Simulation summary

In experiments on LiZnP (F-43m), the volume is 16.08 Å³/atom (diffraction). With HSEsol, we obtain for cubic LiZnP (F-43m) a volume of 15 A^3/atom.
Calculations on monoclinic GaGe2O5 (C2) with DFT (r2SCAN) yield a calculated density of 3.62 g/cc, an energy relative to the most stable decomposition products of 148 meV per atom and a cohesive energy of 4.80 eV atom⁻¹.
With r2SCAN+rVV10, we obtain for monoclinic ordered Hg0.5Cd0.5Se (C2/c) a calculated density of 7.51 g/cc, an energy relative to the most stable decomposition products of 23 meV per atom and a cohesive energy of 2.34 eV atom⁻¹.
Calculations on cubic SrMoF6 (Fm-3m) with r2SCAN+U yield a calculated bandgap of 2.0 eV.
Calculations on cubic Ba2EuWO6 (Fm-3m) with DFT (r2SCAN) yield an E_form of -3.0 eV atom⁻¹.
Calculations on monoclinic PtCrO4 (P2/m) with DFT (r2SCAN) yield a volume of 10 A^3/atom.
Calculations on trigonal NaEuPO4 (P-3m1) with DFT (r2SCAN) yield a volume of 13 A^3/atom.
Calculations on monoclinic Li3ZnAlS4 (P21) with r2SCANh yield a calculated bandgap of 4.8 eV.
Calculations on YAuSb (P63/mmc) with DFT (r2SCAN) yield a calculated bandgap of 0.0 eV.
Calculations on LaMn4Sb12 (Im-3) with DFT (r2SCAN) yield a calculated density of 6.89 g/cc, an energy relative to the most stable decomposition products of 86 meV per atom, a cohesive energy of 3.00 eV atom⁻¹ and a density of states at the Fermi level of 0.40 per eV per atom.
Calculations on hexagonal CsOsO3 (P-6m2) with DFT (r2SCAN) yield a calculated density of 6.69 g/cc, an energy relative to the most stable decomposition products of -25 meV per atom and a cohesive energy of 4.90 eV atom⁻¹.
With r2SCAN+rVV10, we obtain for monoclinic Sr3Cd2As4 (C2/m) a first-step O2 uptake by mass of 1.0 %.
With DFT (r2SCAN), we obtain for Ti2TcBe (Fm-3m) an incompressibility of 170 GPa.
Calculations on tetragonal LiCuGa2Se4 (I-4) with DFT (r2SCAN) yield an energy release (−ΔE) on reactive uptake of O2 of 4.63 eV per molecule and a first-step O2 uptake by mass of 8.4 %.
As measured, Rb3Bi2Br9 (phase not stated) has a density of 4.51 g/cm³ (single crystal). Calculations on trigonal Rb3Bi2Br9 (P-3m1) with DFT-PBE yield a calculated density of 4.06 g/cc and a cohesive energy of 2.63 eV atom⁻¹.
With r2SCAN+rVV10, we obtain for orthorhombic Tl2HgO2 (C2221) a modulus of elasticity in shear of 11 GPa and a Young's modulus of 28 GPa.
Calculations on orthorhombic Pb4S3Br2 (Cmcm) with r2SCAN+rVV10 yield a volume of 29 A^3/atom.
Calculations on Na3CrF6 (R3) (double counting: following, kelvin: 600) with PBEsol+DMFT at 600 K, paramagnetic yield a largest dynamically screened local magnetic moment along a single axis in the paramagnetic phase (DMFT) of 2.9 μB and a largest instantaneous local magnetic moment along one axis from DMFT of 3.01 μB.
Calculations on tetragonal ZrSiTe (P4/nmm) with DFT-PBE yield a modulus of elasticity in shear of 28 GPa and a Young's modulus of 64 GPa.
With DFT (r2SCAN), we obtain for BiAlO4 (I41md) a volume of 11 A^3/atom.
With r2SCAN+U+rVV10, we obtain for triclinic NiMn12Cl21F5 (P1) a volume of 22 A^3/atom.
Calculations on hexagonal CeMgGa (P-62m) with DFT (r2SCAN) yield an E_form of -0.5 eV atom⁻¹.
Calculations on orthorhombic Sr2(BH4)3F (Cmcm) with DFT (r2SCAN) yield a magnetization M of 0.0 μB/atom.
As measured, PbSnS2 (teallite, Pnma) has a density of 6.567 g/cm³ (calculated from X-ray cell). Calculations on monoclinic PbSnS2 (P21/m) with r2SCAN+rVV10 yield a calculated density of 6.40 g/cc, an energy relative to the most stable decomposition products of 11 meV per atom and a cohesive energy of 3.77 eV atom⁻¹.